Calculated properties

crystal, space group, system, method, result, measured
zinc silicon arsenide (ZnSiAs2), #24, -, r2SCAN+rVV10, energy above competing phases 18 meV/atom, -
TiGe2N4, #166, -, HSE06+D3, formation energy -0.62 eV per atom, -
Mg4Hg2CdGa, #140, -, r2SCAN, formation energy -0.15 eV per atom, -
Mg2SnO4, Pbam, -, HSE06, calculated least direct gap 4.75 eV, -
MnFe2TiO6, R3, -, r2SCAN+U, largest atomic moment 4.00 μB; magnetisation 0.56 T; lead of parallel spins over the best other order -136 meV per magnetic atom, -
MgP4, C2/c, -, r2SCAN+rVV10, volume 19.4 Å³ per atom, MgP4 (P21/c): volume = 19.46 Å³/atom (diffraction)
Fe7Ga3As, #194, -, r2SCAN, density 7.83 g/cm³; energy above competing phases 146 meV/atom; cohesive energy 4.03 eV/atom; states at Fermi level 0.37 per eV per atom, -
In3Ga4, #57, -, r2SCAN, formation energy 0.08 eV per atom, -
Lu2SnS5, #44, temperature: 300, r2SCAN, lattice thermal conductivity in its best direction at 300 K by the Boltzmann equation in r2SCAN 7.94 W/(m K); mean lattice thermal conductivity with one isotope of each element at 300 K by the Boltzmann equation in r2SCAN 4.86 W/(m K); share of the heat-carrying phonons' scattering that is by four-phonon collisions at 300 K by the Boltzmann equation in r2SCAN 14.6 %; free path beyond which half of the heat is carried at 300 K by the Boltzmann equation in r2SCAN 40.3 nm; lattice thermal conductivity along a at 300 K by the Boltzmann equation in r2SCAN 7.94 W/(m K); lattice thermal conductivity along b at 300 K by the Boltzmann equation in r2SCAN 2.31 W/(m K), -
AlB2-type HfB2, P6/mmm, (10-11) surface, r2SCAN, surface energy 3.05 J/m², -
Pb3Bi3InTe8 (0001) surface, #166, -, r2SCAN+rVV10, surface energy 0.30 J/m², -
actinium oxide (Ac2O3), #12, (403) surface, r2SCAN, surface energy 0.85 J/m², -